Calculated properties

KLuO2 (#194) by DFT (PBEsol) => elastic modulus C13 35.39 GPa, elastic modulus C33 167.9 GPa, elastic modulus C44 35.57 GPa, Poisson's ratio (Hill) 0.247, polycrystalline longitudinal sound velocity 4.979 km s⁻¹, polycrystalline transverse sound velocity 2.885 km s⁻¹
BAl4P4As (#82) by DFT (r2SCAN) => elastic modulus C13 69.17 GPa, elastic modulus C33 159.6 GPa, elastic modulus C44 77.34 GPa, Poisson's ratio (Hill) 0.241, Vickers hardness (empirical model) 9.296 GPa, polycrystalline longitudinal sound velocity 8.024 km s⁻¹
Pt3In (#139) by DFT (r2SCAN) => elastic modulus C13 195.4 GPa, elastic modulus C33 261.5 GPa, elastic modulus C44 67.45 GPa, Poisson's ratio (Hill) 0.388, polycrystalline longitudinal sound velocity 3.983 km s⁻¹, polycrystalline transverse sound velocity 1.707 km s⁻¹
CoPd3 (#129) by DFT (r2SCAN) => elastic modulus C13 175.8 GPa, elastic modulus C33 231.2 GPa, elastic modulus C44 84.40 GPa, largest atomic spin magnetic moment 2.152 μ_B, Poisson's ratio (Hill) 0.360, polycrystalline longitudinal sound velocity 4.819 km s⁻¹ [experiment: CoPd3 (alloy, Fm-3m): ordered moment = 2 μB (for Co, neutron diffuse scattering)]
LiGeBiS3 (#156) by DFT (PBEsol) => elastic modulus C13 28.89 GPa, elastic modulus C33 72.59 GPa, elastic modulus C44 25.45 GPa, Poisson's ratio (Hill) 0.261
InSnO3 (P-31m) by DFT (PBEsol) => elastic modulus C13 56.29 GPa, elastic modulus C33 111.9 GPa, elastic modulus C44 16.03 GPa, Poisson's ratio (Hill) 0.351, polycrystalline longitudinal sound velocity 4.778 km s⁻¹, polycrystalline transverse sound velocity 2.287 km s⁻¹
Mg3Hg2S5 (I-4m2), on the lattice of Mg3Hg2Se5 by DFT (r2SCAN) => elastic modulus C13 22.34 GPa, elastic modulus C33 45.96 GPa, elastic modulus C44 26.54 GPa, Poisson's ratio (Hill) 0.233, polycrystalline longitudinal sound velocity 3.873 km s⁻¹, polycrystalline transverse sound velocity 2.286 km s⁻¹
Ti2MnPt2CuIn2 (#115) by DFT (PBEsol) => elastic modulus C13 130.9 GPa, elastic modulus C33 150.1 GPa, elastic modulus C44 77.44 GPa, largest atomic spin magnetic moment 2.329 μ_B, Poisson's ratio (Hill) 0.384, polycrystalline longitudinal sound velocity 3.804 km s⁻¹